Computed values

Calculations on Na1 P1 Sn1 (space group P63mc) ((10-10) biaxial strain, ε = +3%) with RPBE yield a V/N of 29 Å3/atom.

Calculations on Ba2 Lu1 Nb1 O6 (space group P4/mmm) (33% unlike-species pairs, P4/mmm ordering) with DFT-LDA yield a V/N of 14 Å3/atom.

Calculations on Y2PbTiO6 (space group R32) with optB88-vdW yield a V/N of 15 Å3/atom.

With DFT-LDA, we obtain for 2H-silver indium oxide a V/N of 14 Å3/atom. In experiments on AgInO2 (R-3m), the volume is 14.63 Å³/atom (diffraction).

Calculations on Fe3Co2Mn (space group P4/mmm) (-1% biaxial strain in the (001) plane) with MEAM (force field) yield a V/N of 12 Å3/atom.

With EAM (force field), we obtain for tetragonal zirconium trialuminide a V/N of 18 Å3/atom. Experimentally, it has a volume of 17.34 Å³/atom (diffraction).

With DFT (PBEsol), we obtain for half-Heusler LuPtBi a V/N of 24 Å3/atom.

With SevenNet-0 (machine-learned potential), we obtain for cubic lead zirconium oxide a V/N of 15 Å3/atom. Experimentally, PbZrO3 (Pbam) has a volume of 14.27 Å³/atom (100 K, diffraction).

Calculations on Mn1 Ni3 (space group Pm-3m) ((110) biaxial strain, ε = +0.8%) with DFT-LDA yield a V/N of 10 Å3/atom. Experiment gives unstrained Mn1 Ni3 (Pm-3m) a volume of 11.60 Å³/atom (diffraction).

Calculations on Al1 Ga2 P3 (space group C222) ((010) biaxial strain, ε = -1.5%) with GFN1-xTB (tight binding) yield a V/N of 22 Å3/atom.

Calculations on CdHgS2 (space group R3m) with Stillinger-Weber (force field) yield a V/N of 25 Å3/atom.

Calculations on As1 B2 In1 P2 (space group I-4m2) with DFT (PBEsol) yield a V/N of 16 Å3/atom.

With DFT (PBEsol), we obtain for Al3 As2 In1 P2 (space group Pmm2) ((010) biaxial strain, ε = -1.5%) a V/N of 22 Å3/atom.

With DFT (PBE), we obtain for EuZn2Ge2 (space group P4/nmm) a V/N of 20 Å3/atom.

With DFT (PBEsol), we obtain for Cd1 O6 Sn2 Zn1 (space group R3) a V/N of 12 Å3/atom.

Calculations on Co1 Cu2 Mo1 (space group Amm2) with SevenNet-0 (machine-learned potential) yield a V/N of 13 Å3/atom.

With DFT-LDA, we obtain for W2AuAl5 (space group P4/mmm) (at 10 GPa) a V/N of 14 Å3/atom.

Calculations on AlSb (aluminium antimonide) (space group F-43m) ((111) biaxial strain, ε = +4.5%) with DFT (PBEsol) yield a V/N of 31 Å3/atom. Experiment gives unstrained AlSb (F-43m) a volume of 28.86 Å³/atom (diffraction).

With DFT (PBEsol), we obtain for Sc2InGaO6 (space group R3) (-2.4% uniaxial strain along [11-20]) a V/N of 11 Å3/atom.

Calculations on Au1 Cu5 Sn6 (space group C2/m) ((010) biaxial strain, ε = -3%) with DFT (PBE) yield a V/N of 20 Å3/atom.

With DFT (PBEsol), we obtain for C1 S1 Sb2 (space group R3m) a V/N of 20 Å3/atom.

With DFT (PBEsol), we obtain for Cd3 Mg1 (space group Pm-3m) a V/N of 21 Å3/atom. Measurements on Cd3 Mg1 (P63/mmc) find a volume of 21.22 Å³/atom (diffraction).

Calculations on Au1 Rb1 Se1 (space group Cmcm) ((001) biaxial strain, ε = +3%) with DFT (PBEsol) yield a V/N of 33 Å3/atom. In experiments on unstrained Au1 Rb1 Se1 (Cmcm), the volume is 31.76 Å³/atom (diffraction).

With PBE+U, we obtain for HfZrO4 (hafnium zirconate) (space group Pmmn) a V/N of 11 Å3/atom.